When InGa5P2As4 (Pm) is calculated with PBEsol, the lattice parameter along the a axis is 6.938 angstrom, the length of lattice vector b is 4.003 angstrom, the unit-cell parameter c is 9.793 angstrom, the mass density is 5.038 g/cm³, the ⟨d_NN⟩ is 2.417 angstrom and the conventional unit-cell parameter β is 90.17 °.
When MgY2Se4 (P-6m2) is calculated with PBE, the lattice parameter along the a axis is 4.825 angstrom, the unit-cell parameter c is 11.30 angstrom, the mass density is 3.776 g/cm³ and the ⟨d_NN⟩ is 2.656 angstrom.
We ran PBE on rhombohedral BiFeO3 (R3c) and found that its lattice parameter along the a axis is 5.629 angstrom, its unit-cell parameter c is 14.03 angstrom, its mass density is 8.096 g/cm³, its ⟨d_NN⟩ is 2.033 angstrom, its shortest Fe nearest-neighbour distance is 1.967 angstrom and its longest Fe bond length in the first coordination shell is 2.162 angstrom. Experimentally, it has a = 5.58, c = 13.9 Å (rhombohedrally distorted perovskite R3c) and a density of 8.31 g/cm³ (polycrystal, pycnometer).
We ran PBEsol on a sheet of HfSnSeS3 (-1% uniaxial strain along a shortest lattice vector) and found that its lattice parameter along the a axis is 7.180 angstrom, its length of lattice vector b is 12.83 angstrom, its ⟨d_NN⟩ is 2.557 angstrom, its thickness t measured between outermost atomic centres is 3.306 angstrom, its shortest Se nearest-neighbour distance is 2.652 angstrom and its longest Se bond length in the first coordination shell is 2.726 angstrom.
When magnesium tin nitride (R3m) (at 10 gigapascals) is calculated with PBE, the lattice parameter along the a axis is 3.357 angstrom, the unit-cell parameter c is 16.51 angstrom, the mass density is 5.287 g/cm³, the ⟨d_NN⟩ is 2.019 angstrom, the shortest Sn nearest-neighbour distance is 1.984 angstrom and the longest Sn bond length in the first coordination shell is 2.113 angstrom.
We ran PBEsol on Pb₃ZnTaP₄ (P-43m) (at 8 gigapascals) and found that its lattice parameter along the a axis is 5.992 angstrom, its mass density is 7.655 g/cm³, its ⟨d_NN⟩ is 2.503 angstrom and its average of the 10 shortest interatomic distances from the Zn site is 2.951 angstrom.
When praseodymium mononitride (Fm-3m) is calculated with PBE, the lattice parameter along the a axis is 5.070 angstrom, the mass density is 7.895 g/cm³ and the ⟨d_NN⟩ is 2.535 angstrom. Experiment gives it a = 5.17 Å and a density of 7.467 g/cm³ (NaCl type).
We ran PBEsol on BaAl2ZrO6 (R32) and found that its lattice parameter along the a axis is 5.350 angstrom, its unit-cell parameter c is 13.12 angstrom, its mass density is 5.796 g/cm³, its ⟨d_NN⟩ is 1.997 angstrom, its shortest Al nearest-neighbour distance is 1.871 angstrom and its longest Al bond length in the first coordination shell is 2.020 angstrom.
We ran PBE+D3(BJ) on Hf₂ZrSe₄Te₂ (C2/m) (+2.4% isotropic strain within the (100) plane) and found that its lattice parameter along the a axis is 14.26 angstrom, its length of lattice vector b is 3.861 angstrom, its unit-cell parameter c is 9.227 angstrom, its mass density is 6.975 g/cm³, its ⟨d_NN⟩ is 2.712 angstrom and its shortest Hf nearest-neighbour distance is 2.654 angstrom.
When Bi₃Te₂Se (P3m1) (-1.6% isotropic strain within the (0001) plane) is calculated with PBE+D3(BJ), the lattice parameter along the a axis is 4.284 angstrom, the unit-cell parameter c is 23.87 angstrom, the mass density is 8.414 g/cm³, the ⟨d_NN⟩ is 3.035 angstrom, the shortest Bi nearest-neighbour distance is 2.891 angstrom and the longest Bi bond length in the first coordination shell is 3.248 angstrom.
When AgCuAl₂ (Cm) (uniaxially strained by +1.6% along [001]) is calculated with PBE, the lattice parameter along the a axis is 9.044 angstrom, the length of lattice vector b is 2.979 angstrom, the unit-cell parameter c is 4.655 angstrom, the mass density is 6.061 g/cm³, the ⟨d_NN⟩ is 2.655 angstrom and the shortest Ag nearest-neighbour distance is 2.654 angstrom.
We ran rev-vdW-DF2 on PbSiCSn (P3m1) and found that its lattice parameter along the a axis is 3.283 angstrom, its unit-cell parameter c is 26.06 angstrom, its mass density is 7.496 g/cm³, its ⟨d_NN⟩ is 2.453 angstrom, its shortest C nearest-neighbour distance is 1.941 angstrom and its longest C bond length in the first coordination shell is 2.211 angstrom.
We ran PBEsol on TaW₇ (P2/m) (uniaxially strained by -2.25% along [001]) and found that its lattice parameter along the a axis is 2.763 angstrom, its length of lattice vector b is 9.004 angstrom, its unit-cell parameter c is 5.130 angstrom, its mass density is 19.38 g/cm³, its ⟨d_NN⟩ is 2.696 angstrom and its shortest Ta nearest-neighbour distance is 2.697 angstrom.
When Nd₂Fe₃Ni₉As₇ (P-6) is calculated with PBE, the lattice parameter along the a axis is 9.415 angstrom and the unit-cell parameter c is 3.896 angstrom.
We ran PBEsol on Ni₄Bi₃Sb (P-6m2) (uniaxially strained by -1.5% along [1-100]) and found that its lattice parameter along the a axis is 4.010 angstrom, its unit-cell parameter c is 10.40 angstrom, its mass density is 11.16 g/cm³, its ⟨d_NN⟩ is 2.605 angstrom, its shortest Sb nearest-neighbour distance is 2.623 angstrom and its longest Sb bond length in the first coordination shell is 2.639 angstrom.
When NiCu (C2/m) is calculated with PBE, the lattice parameter along the a axis is 8.333 angstrom, the length of lattice vector b is 2.516 angstrom, the unit-cell parameter c is 4.382 angstrom, the mass density is 8.972 g/cm³, the ⟨d_NN⟩ is 2.477 angstrom and the conventional unit-cell parameter β is 99.96 °.
When AgScTe₂ (P-4m2) (at 1 gigapascals) is calculated with PBE, the lattice parameter along the a axis is 4.601 angstrom, the unit-cell parameter c is 6.365 angstrom, the mass density is 5.028 g/cm³, the ⟨d_NN⟩ is 2.796 angstrom and the minimum pair distance r_min around Ag sites is 2.800 angstrom.
We ran PBE on LaMn₄Al₈ (I4/mmm) and found that its lattice parameter along the a axis is 8.981 angstrom and its unit-cell parameter c is 5.076 angstrom. Measurements on it find a = 9.02, c = 5.16 Å (ThMn12 type).
We ran PBE on Pb₂NbZrO₆ (P4/mmm) (-1% isotropic strain within the (001) plane) and found that its lattice parameter along the a axis is 4.095 angstrom, its unit-cell parameter c is 8.340 angstrom, its mass density is 8.248 g/cm³, its ⟨d_NN⟩ is 2.213 angstrom, its shortest Pb nearest-neighbour distance is 2.896 angstrom and its longest Pb bond length in the first coordination shell is 2.929 angstrom.
When ferroelectric orthorhombic zirconium dioxide (-1% isotropic strain within the (001) plane) is calculated with PBEsol, the lattice parameter along the a axis is 5.205 angstrom, the length of lattice vector b is 5.004 angstrom, the unit-cell parameter c is 5.108 angstrom, the mass density is 6.151 g/cm³, the ⟨d_NN⟩ is 2.060 angstrom and the shortest Zr nearest-neighbour distance is 2.028 angstrom. In the lab, ZrO2 (Pca21) shows a = 5.26, b = 5.068, c = 5.077 Å (diffraction, on the paper's own axes). In the lab, unstrained ZrO2 (phase not stated) shows a density of 6.1 g/cm³ (ceramic, approximate value).
We ran PBE on LiAu3 (I4/mmm) (+0.75% biaxial strain in the (001) plane) and found that its lattice parameter along the a axis is 4.038 angstrom, its unit-cell parameter c is 8.311 angstrom, its mass density is 14.65 g/cm³, its ⟨d_NN⟩ is 2.855 angstrom, its shortest Au nearest-neighbour distance is 2.855 angstrom and its longest Au bond length in the first coordination shell is 2.897 angstrom.
We ran PBEsol on Sn₄ZnSe₅ (I4/mmm) (at 3 gigapascals) and found that its lattice parameter along the a axis is 4.093 angstrom, its unit-cell parameter c is 28.45 angstrom, its mass density is 6.515 g/cm³, its ⟨d_NN⟩ is 2.732 angstrom, its shortest Se nearest-neighbour distance is 2.550 angstrom and its longest Se bond length in the first coordination shell is 2.972 angstrom.
We ran PBE on ScAlN₂ (C2/m) and found that its lattice parameter along the a axis is 13.49 angstrom, its length of lattice vector b is 3.033 angstrom, its unit-cell parameter c is 6.049 angstrom, its mass density is 4.130 g/cm³, its ⟨d_NN⟩ is 2.096 angstrom and its conventional unit-cell parameter β is 103.0 °.
We ran PBE on Fe2Ni (I4/mmm) and found that its lattice parameter along the a axis is 2.489 angstrom, its unit-cell parameter c is 11.09 angstrom, its mass density is 8.239 g/cm³, its ⟨d_NN⟩ is 2.489 angstrom, its shortest Fe nearest-neighbour distance is 2.489 angstrom and its longest Fe bond length in the first coordination shell is 2.614 angstrom.